DFT results

compound & symmetry & system & lab value & functional & remark & result \\
\hline
tetragonal KHF$_2$ & - & - & - & PBEsol, harmonic, on the crystal relaxed again in that & - & highest Γ-point phonon frequency including LO-TO splitting 1861 cm⁻¹ \\
V$_2$GeC & No. 194 & - & - & revPBE+D3 & the same as without the splitting, since it is a metal in revPBE+D3 & highest Γ-point phonon frequency including LO-TO splitting 709 cm⁻¹ \\
ZnCo$_2$O$_4$ & No. 227 & - & ZnCo2O4 (Fd-3m): optical gap 2.26 eV (film, optical transmission) & r²SCAN0 & - & calculated E$_g$^dir 5.53 eV \\
GdAgGe & No. 189 & - & - & r²SCAN+D3 & - & longitudinal sound speed 4.30 km s⁻¹; shear sound velocity 2.48 km s⁻¹; Debye temperature T$_D$ 298 K \\
perovskite YTiO$_3$ & - & - & a = 5.672 Å (295 K, X-ray diffraction, on the paper's own axes) & rev-vdW-DF2 & - & lattice parameter a 5.683 Å; unit-cell edge length b 7.622 Å; lattice constant c 5.305 Å \\
NdAlGe & I41md & - & - & B3LYP & - & formation energy -0.8 eV/atom \\
potassium blue bronze (K$_3$Mo$_{10}$O$_{30}$) & - & - & - & BEEF-vdW & - & total magnetic moment per atom 0.0 μB/atom \\
Ca(OH)$_2$ & No. 164 & - & volume 10.96 Å³/atom (diffraction) & AM05 & - & cell volume per atom 11 Å³/atom \\
SrMgF$_4$ & No. 4 & on the r2SCAN structure & - & G₀W₀@HSE06 & - & calculated bandgap 12.1 eV \\
Ruddlesden-Popper Ba$_3$Zr$_2$S$_7$ & No. 136 & - & - & BLYP & - & formation energy -2.0 eV/atom \\
sinoite (Si$_2$ON$_2$) & - & - & - & HSEsol & - & bulk modulus 141 GPa \\
HgCdSBr & No. 65 & - & - & optB86b-vdW & - & cell volume per atom 27 Å³/atom \\